Computed values

Q: What does HSE12 give for STeW in Pmma?
A: The calculated VBM–CBM gap is 1.47 eV.

Task: estimate the mBEEF result for Cu₃BiTe₄ (copper bismuth telluride) in Fmm2.
Answer: calculated VBM–CBM gap 0.00 eV

Task: estimate the r²SCAN result for Sn₂Te₅ (tin telluride) in C2/m.
Answer: calculated VBM–CBM gap 0.53 eV

Q: What does HISS give for the Eu-Zn-Cu-Ga compound EuZnCuGa₂ in I2₁2₁2₁?
A: The calculated VBM–CBM gap is 0.00 eV.

Q: What does r²SCAN give for SnHg₃S₄ (tin mercury sulfide) in I-42m?
A: The calculated VBM–CBM gap is 0.71 eV.

Q: What does HSEsol give for a film, in (001) orientation, of Sc-Ti-Ir compound ScTiIr (about 8 Å thick (on the ordered crystal's own axes), with Y for the outermost Sc)?
A: The calculated VBM–CBM gap is 0.00 eV.

Q: What does HSE06 give for Br₃Cl₃KNa₂Y in P1?
A: The calculated VBM–CBM gap is 6.00 eV.

Task: estimate the HISS result for the (110) facet of fcc HRu (9.8 Å film).
Answer: calculated VBM–CBM gap 0.00 eV

When bulk ZrS2 (1T octahedral layered, P-3m1) is measured, the band gap is 1.68 eV.
Q: What does HISS give for the (001) facet of ZrS₂ (zirconium sulfide) in Fd-3m (5.1 Å film)?
A: The calculated VBM–CBM gap is 2.60 eV.

Task: estimate the HSE06 result for the Ta-Nb-Pd compound TaNbPd in P4/nmm.
Answer: calculated VBM–CBM gap 0.00 eV

Task: estimate the HISS result for the (100) facet of Ru-Ni-Al compound Ru₂Ni₃Al₅ in Cmmm (8.1 Å film).
Answer: calculated VBM–CBM gap 0.00 eV

Q: What does HISS+SOC give for the (110) facet of Cs₂STe₂Zn₂ in C2/m (8.2 Å film)?
A: The calculated VBM–CBM gap is 3.15 eV.

Q: What does GGA-PBEsol give for a film, in (101) orientation, of Pt-Ag-Cu compound Pt₄AgCu₅ (about 8 Å thick ({501} on the underlying tetragonal axes), with Ni for the outermost Cu)?
A: The calculated VBM–CBM gap is 0.00 eV.

Task: estimate the r²SCAN result for the (100) facet of Ir-Ni compound Ir₃Ni in I4/mmm (5.6 Å film).
Answer: calculated VBM–CBM gap 0.00 eV

Q: What does AM05 give for the (010) facet of CsMgTlTe₂ (cesium magnesium thallium telluride) in C2/m (9.4 Å film)?
A: The calculated VBM–CBM gap is 2.02 eV.

Task: estimate the HSE06 result for the Fe-Pt-Co compound Fe₄Pt₃Co in P-1.
Answer: calculated VBM–CBM gap 0.00 eV

Q: What does HSE06 give for the (110) facet of Ti-Nb-In compound Ti₂Nb₂In in C2/m (12.7 Å film)?
A: The calculated VBM–CBM gap is 0.00 eV.

Task: estimate the GGA-PBEsol result for the (001) facet of Co₄AgSe₈ (cobalt silver selenide) in F-43m (5.0 Å film).
Answer: calculated VBM–CBM gap 0.00 eV

Task: estimate the GGA-PBEsol result for the Ta-Nb-Al compound Ta₄Nb₂Al₇ in R3m.
Answer: calculated VBM–CBM gap 0.00 eV

Task: estimate the HSE06 result for the (11-20) facet of LaNiSb (lanthanum nickel antimonide) in P6₃/mmc (8.7 Å film).
Answer: calculated VBM–CBM gap 0.46 eV

Task: estimate the HSE06 result for the (101) facet of Ti-Bi compound TiBi₄ in P4/mcc (8.9 Å film).
Answer: calculated VBM–CBM gap 0.00 eV

Q: What does HSE06 give for As₂CoRhS₂ in P2₁?
A: The calculated VBM–CBM gap is 1.74 eV.

Q: What does sX-LDA give for the (001) facet of BrO₄Tl in Pnma (7.6 Å film)?
A: The calculated VBM–CBM gap is 4.81 eV.

Task: estimate the N12 result for the (010) facet of Ag₂Se₃Si in P2₁/c (6.9 Å film).
Answer: calculated VBM–CBM gap 1.56 eV

Task: estimate the GGA-PBEsol result for B₃GaIn₄Sb₈ in P3m1.
Answer: calculated VBM–CBM gap 0.00 eV

Q: What does LDA give for a (11-20) film of NbPtCu (about 9 Å thick, with Ni for the outermost Cu)?
A: The calculated VBM–CBM gap is 0.00 eV.

Task: estimate the r2SCAN+D3(BJ) result for a sheet of In6Ga2TeSe7 in Cm (1 layer).
Answer: calculated VBM–CBM gap 1.99 eV

When bulk Mg2Si (antifluorite, Fm-3m) is measured, the band gap is 0.77 eV (0 K).
Task: estimate the HSE06 result for the (311) facet of Mg₂Si (magnesium silicide) in Fm-3m (5.7 Å film).
Answer: calculated VBM–CBM gap 0.00 eV

In experiments on O2Pb (P42/mnm), the optical gap is 1.7 eV (β).
Task: estimate the optB88-vdW result for rutile O₂Pb.
Answer: calculated VBM–CBM gap 0.00 eV

Task: estimate the HSE06 result for the (110) facet of Y₂NiF₈ (yttrium nickel fluoride) in C2/m (11.0 Å film).
Answer: calculated VBM–CBM gap 6.23 eV

Task: estimate the HSE06 result for the (010) surface of CaMn2Bi2 in P21/m (6.1 Å film) (remark: not the ground state).
Answer: calculated VBM–CBM gap 0.00 eV

Task: estimate the r2SCAN+D3(BJ) result for the (100) facet of CsSrCl₃ (cesium strontium chloride) in P4/mbm (3.9 Å film).
Answer: calculated VBM–CBM gap 4.98 eV